Calculated properties

DFT (r2SCAN) run on W2Ti (P-3m1, trigonal) finished: atomic volume = 15.9 Å³/atom
DFT (PBEsol) run on TiNbCN (I41md) finished: unit-cell edge length a = 4.334 Å, c = 8.704 Å, crystal density = 6.777 g/cm³, ⟨d_NN⟩ = 2.127 Å
r2SCAN+D3(BJ) run on purple plague (AuAl2) (Fm-3m) finished: electronic DOS in a window of about ±0.4 eV centered on the Fermi energy = 0.289 states/eV per atom
DFT (PBEsol) run on Rb4ClF3 (Pm-3m) finished: transverse elastic wave velocity in the polycrystal = 1.849 km s⁻¹, elastic-constant Debye temperature T_D = 206.1 K
DFT (PBEsol) run on Pb3SnSe4 (Pm-3m, cubic) (remark: doubtful: the cell and its end members may not have kept one structure) finished: E_mix (ref. PbSe and SnSe, both Fm-3m) = 5.418 meV per atom
DFT (r2SCAN) run on Ag2CuIn (P-6m2) finished: unit-cell edge length a = 2.971 Å, c = 9.156 Å, crystal density = 9.348 g/cm³, ⟨d_NN⟩ = 2.757 Å
PET-OMAD-S (machine-learned potential) run on ordered CaSe0.25S0.75 (Pm-3m, cubic) finished: atomic volume = 23.1 Å³/atom
DFT (PBEsol) run on MgNaAs (P4/nmm, tetragonal) finished: calculated smallest direct gap = 1.010 eV
DFT (PBE) run on alpha-hafnium metal, under biaxial strain of +2% in the (0001) plane finished: atomic volume = 23.2 Å³/atom; vs measured: unstrained Hf (P63/mmc): volume 22.35 Å³/atom (diffraction)
GLLB-SC run on ordered Ga0.5Al0.5N (R3m, rhombohedral), pressurized to 3 GPa finished: calculated E_gap = 4.51 eV
DFT-LDA run on NiAs-type lanthanum monoiodide finished: electronic DOS in a window of about ±0.2 eV centered on the Fermi energy = 0.552 states/eV per atom, Fermi velocity averaged over the Fermi surface = 3.956 10⁵ m/s
PET-OMAD-S (machine-learned potential) run on rock-salt titanium monoboride (Fm-3m, cubic) (remark: without LO-TO splitting) finished: highest Γ-point phonon frequency = 545 cm^-1
DFT (PBE) run on Zr3TaC4 (Pm-3m) finished: atomic volume = 12.5 Å³/atom
SevenNet-0 (machine-learned potential) run on Ta2RhCu (I4/mmm) (remark: without LO-TO splitting) finished: highest Γ-point phonon frequency = 210 cm^-1
GW (G0W0 from PBE) run on carbon (Fd-3m, cubic) finished: calculated E_gap = 5.54 eV; vs measured: band gap 5.5 eV (diamond, 298 K)
DFT (PBEsol) run on fluorite-type SrCl2 (Fm-3m) finished: VRH shear modulus G = 15.16 GPa, VRH-averaged elastic modulus E = 40.26 GPa, elastic modulus C11 = 73.86 GPa, elastic modulus C12 = 21.40 GPa, elastic modulus C44 = 10.33 GPa; vs measured: shear modulus 14.69 GPa (fluorite, 300 K, Hill average from single-crystal constants, resonance), C11 70.2 GPa (195 K, ultrasonic pulse echo), C12 16 GPa (fluorite, single crystal, 300 K, ultrasonic), C44 9.72 GPa (195 K, ultrasonic pulse echo)